Calculated properties

When Al3 Ru1 Sc4 in Im-3m is calculated with r²SCAN, the ν_VRH is 0.242, the polycrystalline longitudinal sound velocity is 6.690 km/s, the aggregate shear-wave velocity VS is 3.900 km/s and the Debye temperature from elastic constants is 487.6 K.
When pyrite-type CdS2 is calculated with GGA-PBEsol, the ν_VRH is 0.343, the polycrystalline longitudinal sound velocity is 4.785 km/s, the aggregate shear-wave velocity VS is 2.339 km/s and the Debye temperature from elastic constants is 286.2 K.
When B2 IrAl in Pm-3m is calculated with GGA-PBE, the ν_VRH is 0.319, the polycrystalline longitudinal sound velocity is 5.145 km/s, the aggregate shear-wave velocity VS is 2.650 km/s and the Debye temperature from elastic constants is 369.4 K.
When Ag3 Sn1 in Pm-3m is calculated with GGA-PBE, the ν_VRH is 0.378, the polycrystalline longitudinal sound velocity is 3.369 km/s, the aggregate shear-wave velocity VS is 1.491 km/s and the Debye temperature from elastic constants is 185.8 K.
We ran LDA on Co3 N4 in Fd-3m and found that its ν_VRH is 0.397, its polycrystalline longitudinal sound velocity is 8.057 km/s, its aggregate shear-wave velocity VS is 3.328 km/s and its Debye temperature from elastic constants is 551.6 K.
When As1 Ga1 is calculated with LDA, the ν_VRH is 0.241, the Vickers hardness predicted by an empirical model is 6.930 GPa, the polycrystalline longitudinal sound velocity is 4.988 km/s, the aggregate shear-wave velocity VS is 2.913 km/s and the Debye temperature from elastic constants is 342.2 K. In experiments on it, the Poisson's ratio is 0.23, the Vickers hardness is 7.5 GPa (sphalerite, 50 g load), the longitudinal speed of sound is 5.15 km/s (acoustic velocity for backward Brillouin scattering), the transverse speed of sound is 3.35 km/s (300 K) and the Debye temperature is 355 K (zincblende).
When YAl2 in Fd-3m is calculated with GGA-PBE, the ν_VRH is 0.201, the polycrystalline longitudinal sound velocity is 6.407 km/s, the aggregate shear-wave velocity VS is 3.920 km/s and the Debye temperature from elastic constants is 472.1 K. Experimentally, YAl2 (Fd-3m) has a Debye temperature of 473 K (MgCu2 type, calorimetric, specific heat).
We ran r²SCAN on CaSiO3 in Pm-3m (on the lattice of PbSiO3) and found that its ν_VRH is 0.184, its polycrystalline longitudinal sound velocity is 8.880 km/s, its aggregate shear-wave velocity VS is 5.523 km/s and its Debye temperature from elastic constants is 834.9 K. Measurements on unstrained CaSiO3 (wollastonite, P-1) find a longitudinal speed of sound of 7.48 km/s, a transverse speed of sound of 4.26 km/s and a Debye temperature of 594 K (from elastic constants).
We ran PBE+D3(BJ) on Al4 P3 Sb1 in P-43m and found that its ν_VRH is 0.270, its Vickers hardness predicted by an empirical model is 6.280 GPa, its polycrystalline longitudinal sound velocity is 6.609 km/s, its aggregate shear-wave velocity VS is 3.712 km/s and its Debye temperature from elastic constants is 437.7 K.
We ran LDA on Li2 Y1 in Fd-3m and found that its ν_VRH is 0.351, its polycrystalline longitudinal sound velocity is 3.900 km/s, its aggregate shear-wave velocity VS is 1.867 km/s and its Debye temperature from elastic constants is 223.9 K.
When Ti3Sn in Pm-3m is calculated with WC, the ν_VRH is 0.371.
We ran RPBE on Mn1 O3 Sr1 in Pm-3m (remark: not the ground state) and found that its ν_VRH is 0.228, its polycrystalline longitudinal sound velocity is 6.992 km/s, its aggregate shear-wave velocity VS is 4.152 km/s and its Debye temperature from elastic constants is 601.9 K.
We ran LDA on fluorite TiO2 and found that its ν_VRH is 0.355. In experiments on TiO2 (P42/mnm), the Poisson's ratio is 0.28 (296 K, purity 99.6%, sample density 4.01 g/cm3).
We ran GGA-PBEsol on cubic Laves phase SrPt2 and found that its ν_VRH is 0.310, its polycrystalline longitudinal sound velocity is 3.986 km/s, its aggregate shear-wave velocity VS is 2.090 km/s and its Debye temperature from elastic constants is 258.8 K.
When cuprite Cu2O is calculated with GGA-PBEsol, the ν_VRH is 0.478, the polycrystalline longitudinal sound velocity is 4.687 km/s, the aggregate shear-wave velocity VS is 0.955 km/s and the Debye temperature from elastic constants is 139.5 K. Measurements on it find a Poisson's ratio of 0.454 (single crystal, ultrasonic), a longitudinal speed of sound of 4.5 km/s (single crystal) and a Debye temperature of 181 K (from elastic constants).
We ran GGA-PBE on Ba1 O3 Ta1 in Pm-3m and found that its ν_VRH is 0.277, its polycrystalline longitudinal sound velocity is 5.880 km/s, its aggregate shear-wave velocity VS is 3.264 km/s and its Debye temperature from elastic constants is 449.6 K.